orthorhombic Gd₃LuS₆ (No. 51) / r2SCAN+rVV10 / max. atomic moment: 6.97 μB / magnetisation μ0M: 0.36 T / lowest energy among non-FM spin configurations, referenced to FM: -2 meV per magnetic atom
tetragonal Fe₂O₅Pb₂ (No. 119) / r2SCAN+U / max. atomic moment: 3.64 μB / magnetisation μ0M: 0.00 T / lowest energy among non-FM spin configurations, referenced to FM: -354 meV per magnetic atom
HfFe2P (I4/mmm) / r2SCAN meta-GGA / max. atomic moment: 1.28 μB / magnetisation μ0M: 0.00 T / magnitude of the spin polarisation P at the Fermi energy: 0.0 % / lowest energy among non-FM spin configurations, referenced to FM: -75 meV per magnetic atom
LaCeSb (I4/mmm) / DFT (PBE) / max. atomic moment: 0.53 μB / magnetisation μ0M: 0.00 T / magnitude of the spin polarisation P at the Fermi energy: 0.0 % / lowest energy among non-FM spin configurations, referenced to FM: -1 meV per magnetic atom
rhombohedral CoFeO₆Ti₂ (No. 146) / DFT (PBE) / max. atomic moment: 3.47 μB / magnetisation μ0M: 0.00 T / lowest energy among non-FM spin configurations, referenced to FM: -1 meV per magnetic atom
trigonal Ba₆Mn₂O₁₈PdTe₃ (No. 164) / r2SCAN+U / max. atomic moment: 4.20 μB / magnetisation μ0M: 0.00 T
trigonal Bi₄GdMg₅ (No. 164) / r2SCAN+rVV10 (remark: the magnetic order is undecided) / max. atomic moment: 7.26 μB / magnetisation μ0M: 0.00 T / magnitude of the spin polarisation P at the Fermi energy: 0.0 % / lowest energy among non-FM spin configurations, referenced to FM: 0.0 meV per magnetic atom
orthorhombic Fe₅Se₆ (No. 25) / r2SCAN meta-GGA / max. atomic moment: 3.22 μB / magnetisation μ0M: 0.00 T / lowest energy among non-FM spin configurations, referenced to FM: -357 meV per magnetic atom
trigonal gadolinium oxyselenide (No. 164) / HSE06 hybrid DFT / max. atomic moment: 6.88 μB / magnetisation μ0M: 0.00 T / lowest energy among non-FM spin configurations, referenced to FM: -3 meV per magnetic atom
CuFe3O6 (Pc) / r2SCAN meta-GGA / max. atomic moment: 3.68 μB / magnetisation μ0M: 0.00 T / lowest energy among non-FM spin configurations, referenced to FM: -238 meV per magnetic atom
tetragonal Mn₂SbSeTl (No. 107) / r2SCAN meta-GGA / max. atomic moment: 4.05 μB / magnetisation μ0M: 0.00 T / lowest energy among non-FM spin configurations, referenced to FM: -372.5 meV per magnetic atom
trigonal LiN₂U (No. 164) / r2SCAN meta-GGA / max. atomic moment: 0.93 μB / magnetisation μ0M: 0.00 T / lowest energy among non-FM spin configurations, referenced to FM: -9 meV per magnetic atom
orthorhombic BaCo₃O₄ (No. 25) / r2SCAN+U / max. atomic moment: 2.58 μB / magnetisation μ0M: 0.00 T / lowest energy among non-FM spin configurations, referenced to FM: -47.7 meV per magnetic atom
trigonal LaO₆OsTc (No. 163) / r2SCAN meta-GGA / max. atomic moment: 1.63 μB / magnetisation μ0M: 0.00 T
rhombohedral CsF₃V (No. 166) / HSE06 hybrid DFT / max. atomic moment: 2.27 μB / magnetisation μ0M: 0.00 T / lowest energy among non-FM spin configurations, referenced to FM: -71 meV per magnetic atom
tetragonal Fe₃Ga₂Ir₃ (No. 123) / r2SCAN meta-GGA / max. atomic moment: 3.17 μB / magnetisation μ0M: 1.06 T / magnitude of the spin polarisation P at the Fermi energy: 35 % / lowest energy among non-FM spin configurations, referenced to FM: 11 meV per magnetic atom
triclinic Fe₂S₄V (No. 2) / r2SCAN meta-GGA / max. atomic moment: 3.41 μB / magnetisation μ0M: 0.00 T / magnitude of the spin polarisation P at the Fermi energy: 0.0 % / lowest energy among non-FM spin configurations, referenced to FM: -119 meV per magnetic atom
UNiGa (P-62m) / r2SCAN meta-GGA / max. atomic moment: 1.95 μB / magnetisation μ0M: 0.00 T / magnitude of the spin polarisation P at the Fermi energy: 0.0 % / lowest energy among non-FM spin configurations, referenced to FM: -6 meV per magnetic atom [expt.: saturation moment per atom = 0.433 μB (single crystal, along c)]
half-Heusler CoMnSb / r2SCAN meta-GGA / max. atomic moment: 3.68 μB / magnetisation μ0M: 0.73 T / magnitude of the spin polarisation P at the Fermi energy: 68 % [expt.: saturation moment per atom = 1.4 μB (C1b)]
cubic Mn₄S₈Zn (No. 216) / DFT (PBEsol) / max. atomic moment: 1.24 μB / magnetisation μ0M: 0.00 T / lowest energy among non-FM spin configurations, referenced to FM: -16 meV per magnetic atom
orthorhombic Au₃Er₁₁ (No. 62) / r2SCAN meta-GGA (remark: 4f moments left out; the magnetic order is undecided) / max. atomic moment: 0.27 μB / magnetisation μ0M: 0.07 T / magnitude of the spin polarisation P at the Fermi energy: 23 %
Li2FeCrO4 (P2/m) / r2SCAN+U / max. atomic moment: 3.97 μB / magnetisation μ0M: 0.00 T / lowest energy among non-FM spin configurations, referenced to FM: -46.2 meV per magnetic atom
spinel manganese thiochromite / r2SCAN+rVV10 / max. atomic moment: 4.11 μB / magnetisation μ0M: 0.55 T / lowest energy among non-FM spin configurations, referenced to FM: -7 meV per magnetic atom [expt.: ordered moment = 4.7 μB (powder, for Mn, 4.2 K, neutron diffraction), saturation moment per atom = 0.171 μB (spinel, 1.5 K, extrapolated to zero field, magnetization)]
tetragonal FeO₆Pb₂V (No. 107) / r2SCAN+U / max. atomic moment: 3.70 μB / magnetisation μ0M: 0.00 T / lowest energy among non-FM spin configurations, referenced to FM: -13.1 meV per magnetic atom
tetragonal ClCr₂F₅ (No. 109) / r2SCAN+U / max. atomic moment: 2.40 μB / magnetisation μ0M: 0.00 T / lowest energy among non-FM spin configurations, referenced to FM: -11 meV per magnetic atom
orthorhombic Mn₃Sb (No. 63) / r2SCAN meta-GGA / max. atomic moment: 4.16 μB / magnetisation μ0M: 0.00 T / magnitude of the spin polarisation P at the Fermi energy: 0.0 %
trigonal Fe₄O₇Sr (No. 149) / r2SCAN meta-GGA / max. atomic moment: 3.86 μB / magnetisation μ0M: 0.00 T / lowest energy among non-FM spin configurations, referenced to FM: -415 meV per magnetic atom
orthorhombic B₄EuTc (No. 65) / r2SCAN meta-GGA / max. atomic moment: 6.42 μB / magnetisation μ0M: 1.21 T / magnitude of the spin polarisation P at the Fermi energy: 75 % / lowest energy among non-FM spin configurations, referenced to FM: 17 meV per magnetic atom
trigonal As₂Mn₂Y (No. 164) / r2SCAN meta-GGA / max. atomic moment: 3.87 μB / magnetisation μ0M: 0.00 T / magnitude of the spin polarisation P at the Fermi energy: 0.0 % / lowest energy among non-FM spin configurations, referenced to FM: -246 meV per magnetic atom
cubic cadmium osmate (No. 227) / r2SCAN meta-GGA / max. atomic moment: 1.13 μB / magnetisation μ0M: 0.00 T [expt.: ordered moment = 0.59 μB (for Os, by neutron diffraction)]
magnesiochromite (magnesium chromite) / r2SCAN+rVV10 / max. atomic moment: 2.40 μB / magnetisation μ0M: 0.00 T / lowest energy among non-FM spin configurations, referenced to FM: -41 meV per magnetic atom [expt.: ordered moment = 2.63 μB (for Cr, 4.2 K)]
tetragonal Cl₆MnPdRb₂ (No. 123) / r2SCAN+U / max. atomic moment: 4.43 μB / magnetisation μ0M: 0.00 T / magnitude of the spin polarisation P at the Fermi energy: 0.0 % / lowest energy among non-FM spin configurations, referenced to FM: -63 meV per magnetic atom